Calculated properties

Crystal & Space group & System & Method & Remark & Average volume per atom [Å^3/atom] & experiment \\
\hline
TaPtPd$_{4}$ & No. 10 & - & r2SCAN+rVV10 & - & 15.1 & - \\
PbZn$_{3}$SSe$_{3}$ & No. 25 & - & vdW-DF3-opt2 & - & 25.3 & - \\
InAlB$_{2}$P$_{4}$ & No. 25 & pressurized to 7.5 GPa & HSE06 hybrid DFT & - & 15.7 & - \\
orthorhombic tridymite (SiO$_{2}$) & No. 20 & biaxial ε$_{∥}$ = -2%, (100) plane & r2SCAN meta-GGA & - & 14.2 & unstrained SiO2 (C2221): volume = 15.08 Å³/atom (diffraction) \\
In$_{3}$BN$_{2}$P$_{2}$ & No. 115 & biaxial ε$_{∥}$ = -0.75%, (001) plane & TM & - & 16.5 & - \\
Ga2Al3As5 & Cm & - & r2SCAN+D4 & - & 22.6 & - \\
SrCO3 & R3m & -1% uniaxial strain along [1-100] & HSE12s & - & 12.9 & unstrained SrCO3 (Pnma): volume = 12.84 Å³/atom (diffraction) \\
WMoSn & No. 139 & biaxial ε$_{∥}$ = +1%, (001) plane & HSE06 hybrid DFT & - & 18.7 & - \\
CsNaCdTe2 & I-4m2 & - & PET-OMat-S (machine-learned potential) & - & 38.0 & - \\
Ti4O5 & I4/m & - & DFT-LDA & - & 9.5 & - \\
HgAlSI & No. 156 & - & r2SCAN+D3(BJ) & - & 29.2 & - \\
TaRu$_{3}$ & No. 139 & - & optB86b-vdW & - & 14.6 & - \\
Zn$_{3}$Sn & No. 166 & - & GAM & doubtful: it relaxed to a cell whose proportions differ from the given one's by over 8% & 19.3 & - \\
VNb$_{5}$N$_{6}$ & No. 189 & - & HSEsol & - & 10.0 & - \\
RhSn & No. 194 & - & SG4 & - & 18.7 & RhSn (P213): volume = 16.92 Å³/atom (diffraction) \\
HfTiSnO6 & P312 & at 4.5 GPa & PET-OMAD-S+D3(BJ) (machine-learned potential) & - & 11.0 & - \\